an optimally tuned hybrid with spin-orbit coupling predicts that Ag₂CuTe₄V (space group P4̄2m, #111) has a computed energy band gap of 1.02 eV.
hybrid DFT (HSE06) predicts that Ag₃F₃MoO₃ (space group R3, #146) has a computed energy band gap of 3.32 eV.
When RuSbTe (P21/c) is measured, the band gap is 0.5 eV. G0W0 with spin-orbit coupling gives arsenopyrite-type RuSbTe a computed energy band gap of 0.92 eV.
hybrid DFT (HSE06) gives Sr3AlN3 (space group P63/m) a computed energy band gap of 1.37 eV.
Experimentally, As2Se3 (P21/c) has a band gap of 1.8 eV. an optimally tuned hybrid with spin-orbit coupling predicts that monoclinic As₂Se₃ has a computed energy band gap of 2.10 eV.
DFT (r2SCAN) gives Al₂Rh₃Sc (space group P3̄m1, #164) a computed energy band gap of 0.00 eV.
DFT (r2SCAN) predicts that elpasolite Cs2NaScF6 (space group Fm-3m) has a computed energy band gap of 7.68 eV.
hybrid DFT (HSE06) gives ClCs₃O (space group Pm3̄m, #221) a computed energy band gap of 1.56 eV.
evGW0 predicts that CF₄ (space group C2/c, #15) has a computed energy band gap of 16.24 eV.
hybrid DFT (HSE06) gives F₃Sc (space group Pm3̄m, #221) a computed energy band gap of 8.83 eV.
hybrid DFT (HSE06) predicts that NPSr₃ (space group Pm3̄m, #221) has a computed energy band gap of 1.33 eV.
In experiments on Ag2K2Se4Sn (monoclinic), the band gap is 1.8 eV (single crystal). hybrid DFT (HSE06) predicts that Ag₂K₂Se₄Sn (space group P2/c, #13) has a computed energy band gap of 1.79 eV.
hybrid DFT (HSE06) gives Rb2W2O7 (space group C2/c) a computed energy band gap of 6.08 eV.
hybrid DFT (HSE06) predicts that Sr2GeS4 (space group P21/m) has a computed energy band gap of 3.44 eV.
Experiment gives BaGe7P12 (R-3) a band gap of 1.6 eV (powder, diffuse reflectance). hybrid DFT (HSE06) gives BaGe7P12 (space group R-3) a computed energy band gap of 1.62 eV.
hybrid DFT (HSE06) predicts that Cl₂CrF (space group C2/m, #12) has a computed energy band gap of 3.91 eV.